Simulation summary

orthorhombic ScSmO3 [Pnma, #62], (1 0 0) surface, 5.7 Å slab
functional: HISS
theoretical band gap: 5.04 eV
measured: ScSmO3 (Pnma): band gap = 5.55 eV (film, ellipsometry)

orthorhombic Mg8S3O2SeTe2 [Pmm2, #25]
functional: HSE06
theoretical band gap: 0.77 eV

VCr8 [I4/mmm], (100) surface, 12.7 Å film
functional: HSE06
theoretical band gap: 0.00 eV

hexagonal AlCaAsO [P63mc, #186]
functional: HSE06
theoretical band gap: 2.85 eV

orthorhombic Ni3CoFe [Cmcm, #63]
functional: LDA
theoretical band gap: 0.00 eV

Ti2Sn3S4Se6 [Cm]
functional: HSE06+D3(BJ)
theoretical band gap: 0.90 eV

hexagonal Ni3GeTe2 [P63/mmc, #194], 2D sheet, 1 ML
functional: r2SCAN+D3(BJ)
theoretical band gap: 0.00 eV

monoclinic Cr2NbSe5S [Cm, #8]
functional: HSE06
theoretical band gap: 0.00 eV

monoclinic ordered Si2Se0.25S0.75 [Cm, #8]
functional: BEEF-vdW
theoretical band gap: 0.31 eV

hexagonal CoMn3 [P63/mmc, #194], (0001) surface, 3.9 Å slab
functional: PBEsol
theoretical band gap: 0.00 eV

tetragonal Al2CuAu7 [I4/mmm, #139], (1 0 0) surface, 8.3 Å slab
functional: HSE06
theoretical band gap: 0.00 eV

trigonal Y2CaTe3 [P-3m1, #164], (11-20) surface, 6.5 Å slab
functional: r2SCAN
theoretical band gap: 0.00 eV